DFT results

Within HISS, a (100)-oriented surface of Sc₂NiIn₂Sn₄ in Cmmm, #65 (slab thickness = 8.5 Å) is found to have a calculated energy band gap of 0.00 eV. Within PBEsol, a (112̄0)-oriented surface of SrMgCu₂Zn₂ in P3̄m1, #164 (slab thickness = 4.3 Å) is found to have a calculated energy band gap of 0.00 eV. Measurements on YFe2Ge2 (I4/mmm) find a band gap of 0 eV (a metal, no gap). Within HSE06, YFe₂Ge₂ in I4/mmm, #139 is found to have a calculated energy band gap of 0.00 eV. Within HISS, a (100)-oriented surface of InCrO₃ in Pnma, #62 (slab thickness = 5.4 Å) (remark: not the ground state) is found to have a calculated energy band gap of 2.78 eV.